Zr₃PtSe₈ [P3̄m1] by HSE06+D3(BJ) → enthalpy of formation -1.27 eV per atom
monoclinic AgCNS, applied [010]–[100] shear of +4.5% by r2SCAN (remark: doubtful: it relaxed to a cell whose proportions differ from the given one's by over 8%) → strain energy 1.719 meV per atom, shear component of the stress tensor 0.680 GPa
SrAu₂GeS₂Se₂ [C2], fixed SrAg₂GeS₂Se₂ cell by PBEsol → lowest zone-center optical phonon frequency (negative if imaginary) 12.88 cm⁻¹
Mg2AuGaSe4 [I-42m], at 8 GPa by MN15 → computed band gap 3.74 eV
RhGe2 [Pnnm] by optPBE-vdW → electronic density of states near the Fermi level (within about 0.2 eV) 0.408 states/eV per atom
MgYIr₂In₂ [P3̄m1] by revTPSS → cell volume per atom 19.2 Å^3/atom
HgAsP [P3m1] by PET-OMAD-S (machine-learned potential) (remark: without LO-TO splitting) → highest phonon wavenumber at q = 0 (without LO–TO splitting) 377 cm⁻¹
ScIrGa₂ [Cmcm], uniaxial strain ε = +3% along [010] by HSE06 → electronic density of states near the Fermi level (within about 0.2 eV) 0.491 states/eV per atom, strain energy 6.912 meV per atom, axial stress under uniaxial loading (tensile positive) 4.021 GPa
BaMnSO [P2₁/m], ε_biax = +1% in the (010) plane by AK13 → largest local spin magnetic moment μ_spin 4.339 μB
Na₂YGaS₄ [I4̄] by r2SCAN+D3(BJ) (remark: doubtful: it relaxed to a cell whose proportions differ from the given one's by over 8%; without LO-TO splitting) → highest phonon wavenumber at q = 0 (without LO–TO splitting) 347 cm⁻¹
hexagonal La2O3 [P-3m1], +1% uniaxial strain along [1-100] by r2SCAN → cell volume per atom 16.4 Å^3/atom; vs experiment: unstrained La2O3 (Ia-3): volume 18.62 Å³/atom (diffraction)
Pb2SbAsO4I2 [Amm2] by vdW-DF3-opt1 → computed band gap 1.74 eV
BaNiSO [Cmcm] by AM05 (remark: doubtful: it includes the strain energy of another functional's geometry) → enthalpy of formation -1.56 eV per atom
phenacite-type Ge₃N₄, applied [11̄00]–[112̄0] shear of +1.2% by r2SCAN (remark: without LO-TO splitting) → highest phonon wavenumber at q = 0 (without LO–TO splitting) 916 cm⁻¹; vs experiment: unstrained Ge3N4 (Fd-3m): highest zone-centre phonon 856 cm⁻¹ (powder, Raman spectroscopy)
Sr₄NiPtCu₂P₄ [Imm2], ε_biax = +1% in the (001) plane by MACE-MPA-0 (machine-learned potential) → lowest zone-center optical phonon frequency (negative if imaginary) 65.32 cm⁻¹
RuO2 [P42/mnm], +3% biaxial strain in the (110) plane, other dimensions held by GFN1-xTB (tight binding) → strain energy 22.87 meV per atom, mean biaxial stress (tension positive) 10.48 GPa
In₄NPAs₂ [I4̄] by HSE06 → enthalpy of formation -0.18 eV per atom
Ti₃CN₂ [Immm] by PBEsol → compression modulus 290 GPa
Ba₂IrZnN [P4/mmm] by PBEsol → single-crystal elastic constant C33 316.4 GPa, single-crystal elastic constant C44 22.95 GPa, Poisson's ratio νH in the Hill approximation 0.298, vL (polycrystal) 3.803 km s⁻¹, polycrystalline shear wave velocity 2.041 km s⁻¹, Debye temperature ΘD from the average sound velocity 234.0 K
LaNaS2 [R3m], on the lattice of LaInS2 by HSE06 → computed minimum direct band gap 3.980 eV
In₅Al₂As₅Sb₂ [R3m] by TASK (remark: doubtful: the gap is so narrow that the bands may be crossed or inverted) → computed minimum direct band gap 0.106 eV
Ti6In2O [P-3m1] by PBEsol → electronic density of states near the Fermi level (within about 0.2 eV) 1.109 states/eV per atom
Ca₃Sb₂S₄Te₂ [R3̄m], ε_biax = -1.5% in the (0001) plane by HSE06+D3(BJ) → cell volume per atom 24.4 Å^3/atom
Al₅InAs₆ [P3̄1m], -3% [11̄00] uniaxial strain, lateral dimensions fixed by BEEF-vdW → electronic density of states near the Fermi level (within about 0.4 eV) 0.313 states/eV per atom, strain energy 6.037 meV per atom, axial stress under uniaxial loading (tensile positive) -3.511 GPa